Q: What does r²SCAN give for MnAlC2 (P63/mmc)?
A: The incompressibility is 220 GPa.

Q: What does r²SCAN give for SnAuDy (F-43m)?
A: The incompressibility is 92 GPa.

Task: estimate the r²SCAN result for BaLaCuGaO5 (Cc).
Answer: incompressibility 109 GPa

Task: estimate the PBE result for Th2S3-type dititanium trioxide.
Answer: incompressibility 234 GPa
Experiment gives it a bulk modulus of 258.3 GPa (powder, synchrotron X-ray diffraction under pressure).

Task: estimate the PBE result for AgO (P42/mmc) (no spin).
Answer: incompressibility 103 GPa

Q: What does r²SCAN+rVV10 give for Tl2CsSbTe4 (I-42m)?
A: The incompressibility is 16 GPa.

Q: What does r²SCAN give for YbIrIn5 (P4/mmm)?
A: The incompressibility is 75 GPa.

Task: estimate the PBE result for V3S (I-42m).
Answer: incompressibility 199 GPa

Q: What does PBE give for NiY3 (Pnma)?
A: The incompressibility is 51 GPa.

Task: estimate the r²SCAN result for RuBaP (P4/nmm).
Answer: incompressibility 39 GPa

Q: What does PBE give for Cu2PrGe2 (I4/mmm)?
A: The incompressibility is 96 GPa.

Q: What does PBE give for Sm2Rh11 (P-3m1)?
A: The incompressibility is 177 GPa.

Task: estimate the r²SCAN result for zircon-type lutetium(III) phosphate (I4_1/amd).
Answer: incompressibility 163 GPa
In experiments on it, the bulk modulus is 169.3 GPa (Hill average of elastic constants measured by Brillouin scattering).

Q: What does r²SCAN+U give for cobalt(III) oxyhydroxide (Pmn2_1) (non-spin-polarized)?
A: The incompressibility is 228 GPa.

Task: estimate the PBE result for sodium bisulfide (P2_1/m).
Answer: incompressibility 20 GPa

Q: What does r²SCAN give for Ta3Mo2C4 (R-3m)?
A: The incompressibility is 314 GPa.

Q: What does PBE give for PtPbBa2O6 (Fm-3m)?
A: The incompressibility is 86 GPa.

Q: What does r²SCAN+rVV10 give for SnIn2ZnSb4 (I-42m)?
A: The incompressibility is 48 GPa.

Q: What does r²SCAN+U give for bismuth iron oxide (P6_3/mmc)?
A: The incompressibility is 159 GPa.
When BiFeO3 (R3c) is measured, the bulk modulus is 100 GPa (powder, synchrotron XRD in a diamond anvil cell at room temperature).

Task: estimate the r²SCAN result for VOs2Be (Fm-3m).
Answer: incompressibility 301 GPa

Task: estimate the r²SCAN+rVV10 result for ScGeF5 (Ama2).
Answer: incompressibility 35 GPa

Task: estimate the r²SCAN result for ordered Ba0.5Sr0.5TaO3 (P4/mmm).
Answer: incompressibility 198 GPa

Q: What does r²SCAN give for Ru6GdCeC2 (Fm-3m)?
A: The incompressibility is 233 GPa.

Task: estimate the r²SCAN+rVV10 result for PbAuCs3Ge3 (Pmn2_1).
Answer: incompressibility 19 GPa